| crystal | symmetry | system | expt. | theory | remark | result |
|---|---|---|---|---|---|---|
| ordered Ta0.5Nb1.5AsN | Pmm2 | - | - | r²SCAN | - | E_form -0.72 eV atom⁻¹ |
| F9K3V2 | P-62c | - | - | PBE+U | - | lattice parameter a 5.978 Å; lattice constant c 14.81 Å |
| Cl2Cu | - | two-dimensional (2D) nanosheet, under an in-plane biaxial strain of +0.5% | - | GGA-PBE | doubtful | density of states within about 0.2 eV of the Fermi energy 1.041 states/eV per atom |
| cinnabar-type HgTe | - | - | HgTe (F-43m): volume = 33.50 Å³/atom (diffraction) | PW91 | - | mean atomic volume 29.9 Å³/atom |
| ordered W0.5Mo0.5O3 | - | two-dimensional (2D) nanosheet, under an in-plane biaxial strain of -1.5% | - | PBEsol+U | doubtful | ionization potential 7.85 eV |
| A15 Nb3Os | - | +2% strain along [001], no Poisson relaxation | - | GGA-PBE | - | mean nearest-neighbor separation 2.667 Å; min. Os–1NN distance 2.883 Å; d_max from Os to its first coordination shell 2.930 Å |
| ordered InSb0.5As0.5 | R3m | - | - | GGA-PBE | - | mean atomic volume 33.0 Å³/atom |
| Ba2ZrPbO6 | Fm-3m | - | - | revTPSS | - | mean atomic volume 15.5 Å³/atom |
| H2LaNiSn | P6_3/mmc | -1.5% [0001] uniaxial strain | - | GGA-PBE | - | average strain perpendicular to the loading direction 0.315 % |
| ordered MgS0.8Se0.2 | R3m | - | - | PET-MAD-S 1.6 (machine-learned potential) | - | lowest Γ-point phonon frequency excluding acoustic modes (imaginary reported as negative) 44.81 cm-1 |
| ordered In0.5Ga0.5Se | - | two-dimensional (2D) nanosheet | - | DFT-LDA | - | calculated energy band gap 1.62 eV |
| Mo2S8SnTi | C2/m | (001) in-plane biaxial strain of +1.6% | - | GFN1-xTB (tight binding) | - | mean atomic volume 19.9 Å³/atom |